MnPtFe10 in P1 by DFT (PBEsol) (remark: doubtful) → formation energy 0.0 eV/atom
WO2 in Fm-3m by DFT (r2SCAN) → mean atomic volume 10 Å³ per atom [expt.: WO2 (P21/c): volume 11.09 Å³/atom (diffraction)]
AlB2-type ZrB2 in P6/mmm, Al_Zr, site fraction 1/8 by PBEsol+SOC → DOS within ~0.4 eV of E_F 0.103 states/eV per atom
α-MoB2 in P6/mmm, Se_B, doped with 6.25% selenium by DFT (r2SCAN) → mean distance between the dopant and its 3 nearest neighbours 2.464 Å, ΔV_atom/V_atom 22.05 %